Formula; Space group; Functional; Result; measured
Li2CrO2; Immm; r²SCAN+U; largest spin moment within a sphere 2.90 μB; -
Mn1 O4 W1; C2/c; r²SCAN+U; "largest spin moment within a sphere 4.13 μB; best other order less best altermagnet -2.2 meV per magnetic atom"; Mn1 O4 W1 (wolframite, monoclinic P2/c): ordered moment 4.5 μB (for Mn, 9 K, neutron diffraction)
LiPaVS4; Imma; DFT (r2SCAN); "largest spin moment within a sphere 2.17 μB; mean spin splitting in the top 1 eV of filled states 0.043 eV; mean spin splitting in the bottom 1 eV of empty states 0.023 eV; best other order less best altermagnet 2.1 meV per magnetic atom"; -
As1 Cu3 O6; Cmc21; DFT (r2SCAN); "largest spin moment within a sphere 0.66 μB; mean spin splitting in the top 1 eV of filled states 0.027 eV; mean spin splitting in the bottom 1 eV of empty states 0.033 eV; best other order less best altermagnet 0.6 meV per magnetic atom"; -